Calculated properties

Within a learned potential, harmonic, on a structure that the potential relaxed and DFT didn't, orthorhombic Nb₂Ge [Fddd] is found to have a MLIP-predicted lowest ω_opt(Γ) (< 0 if imaginary) of 60 cm⁻¹, a maximum phonon frequency at Γ from a machine-learned interatomic potential (no NAC) of 320 cm⁻¹, a lowest phonon frequency at cell-doubling wavevectors from a machine-learning potential (negative if imaginary) of 53 cm⁻¹, a MLIP minimum phonon frequency ω_min (negative if imaginary, otherwise 0) of 0 cm⁻¹, a highest phonon frequency from a machine-learned interatomic potential of 320 cm⁻¹ and a MLIP-predicted mean phonon wavenumber of 186 cm⁻¹. tetragonal Ga₃AlP₄ [I4̄2m] was studied in HSE06, where its calculated Eg equals 2.29 eV. LiCuO [I41/acd] was studied in r²SCAN, where its static dielectric constant κ equals 8.0. Within r²SCAN, MnB4 [Immm] is found to have a ρ_calc of 4.48 g/cm3, an energy above the lowest-energy combination of other phases of 12 meV/atom, a cohesive energy Ec of 5.82 eV/atom and a density of states at the Fermi level of 0.06 per eV per atom. When MnB4 (monoclinic) is measured, the density is 4.45 g/cm³ (theoretical density). Within HSE06, tetragonal TlCuCd₂Sb₂S₆ [I4̄2m] is found to have a calculated minimum direct band gap of 2.25 eV and a calculated band gap including spin-orbit coupling of 2.06 eV. monoclinic Tl₂Ag₂HgZn₃As₄Se₁₂ [C2] was studied in r²SCAN, where its magnetic moment per atom equals 0.00 μB/atom. Within r²SCAN, triclinic ZrMo₆S₈ [P1̄] is found to have an atomic volume of 19.1 Å³/atom. Within r²SCAN, rhombohedral Ni₂HgAl₃ [R3̄m] is found to have a ρ_calc of 7.24 g/cm3, an energy above the lowest-energy combination of other phases of 132 meV/atom, a cohesive energy Ec of 3.82 eV/atom and a density of states at the Fermi level of 0.23 per eV per atom. orthorhombic Y₂O₂S [Immm] was studied in HSE06, where its calculated minimum direct band gap equals 4.48 eV. Within r2SCAN+D4, orthorhombic CdV₂O₆ [Cmce] is found to have a ρ_calc of 4.14 g/cm3. In experiments on CdV2O6 (C2/m), the density is 4280 kg/m³. A (011) slab of orthorhombic Be₇GeN₆ [C222] was studied in r²SCAN, where its surface energy equals 1.94 J m-2. monoclinic Cd₂GaAlSb₂Te₂ [Pm] was studied in r2SCAN+rVV10, where its atomic volume equals 31.4 Å³/atom. Within PBEsol, orthorhombic V₄WB₂P₂ [Cmce] is found to have an atomic volume of 11.4 Å³/atom. A (110) slab of cubic Si₄C₃ [I2₁3] was studied in r²SCAN, where its surface energy equals 2.09 J m-2. The (120) surface of MgBe4S5 [I-4] was studied in r2SCAN+rVV10, where its E_vac − E_VBM equals 6.68 eV. Within PBEsol, with the gap widened to HSE06's, 1T-GeS₂ [P3̄m1] (carriers: electrons) is found to have a high-frequency dielectric constant with the band gap corrected to the HSE06 value of 8.4 and a static relative permittivity εr with the bandgap opened to match HSE06 of 18.7. AlVTe2O8 [P21/c] was studied in r2SCAN+D4, where its modulus of rigidity (G) equals 38 GPa and its Young modulus equals 92 GPa. Within r²SCAN, Mg2IrAg [P4/mmm] is found to have a magnetic moment per atom of 0.00 μB/atom. monoclinic CsNaV₂O₆ [C2/c] was studied in r²SCAN, where its calculated Eg equals 3.58 eV. Within r2SCAN+U, orthorhombic Cu₂MnTi₂O₈ [Pmn2₁] is found to have a calculated Eg of 1.13 eV. Within r2SCAN, with independent particles, PaAu2Sn [I4/mmm] is found to have an Im(ñ) of the film at 193 nm of 2.05, a film n at 193 nm of 1.62 and a film thickness required to reach an optical density of 3 at 193 nm of 53 nm. Within r²SCAN, a (112̄2) slab of hexagonal Mo₂GeAs [P6̄m2] is found to have a surface energy of 1.83 J m-2. Within r²SCAN, LaP [Pm-3m] is found to have an atomic volume of 24.3 Å³/atom. In experiments on LaP (Fm-3m), the volume is 27.18 Å³/atom (diffraction). Within Ziman's formula (on r2SCAN's electron-phonon coupling, with PBEsol's spin-orbit correction), hexagonal MgCu₂Sn [P6₃/mmc] (spin-orbit: if heavy) is found to have a r2SCAN phonon-limited temperature coefficient of resistivity α at 300 K with any correction for spin-orbit coupling of 0.349 % per K.